Compound  Symmetry  System  Method  Remark  Result  experiment
ordered Ta0.5Nb0.5Mn  P4/mmm  -  DFT-PBEsol  -  E_form -0.22 eV atom⁻¹  -
Al2 Se5 Zn2  P-3m1  -  r2SCAN+D3(BJ)  -  wavenumber of the lowest-lying optical phonon at the Brillouin zone centre (negative if imaginary) -61.59 cm-1  -
Sr2BaAl  P4mm  -  DFT-r2SCAN  -  wavenumber of the lowest-lying optical phonon at the Brillouin zone centre (negative if imaginary) 49.65 cm-1  -
C1 Ge13  I-4m2  -2% biaxial strain parallel to (001)  DFT-r2SCAN  -  D(E) averaged from about 0.4 eV below to about 0.4 eV above E_F 0.070 states/eV per atom; strain energy 8.380 meV atom⁻¹; mean in-plane stress σ_∥ (positive = tensile) -3.268 GPa  -
Na1 Nb3 O10 Sr2  P4/mmm  -  DFT-PBEsol  without LO-TO splitting  highest-frequency Γ mode without LO–TO splitting 927 cm-1  -
Cr1 Fe1 Pt2  I-4m2  -  PET-OMat-S (machine-learned potential)  -  bulk modulus B_0 195 GPa  -
YNi2Si2  I4/mmm  -1% biaxial strain in the (110) plane  r2SCAN+SOC  -  cell volume per atom 14.6 Å³/atom  unstrained YNi2Si2 (I4/mmm): volume 14.97 Å³/atom (diffraction)
BaSrPt2As2  P-3m1  -  DFT-PBEsol  -  in-plane ρ_0 × λ (⊥ c) 10.50 10⁻¹⁶ Ω m²; ρ_0 × λ (∥ c) 53.91 10⁻¹⁶ Ω m²; ν_VRH 0.316; polycrystalline P-wave velocity 3.739 km/s; isotropic aggregate V_S 1.941 km/s; θ_D^el 223.7 K  -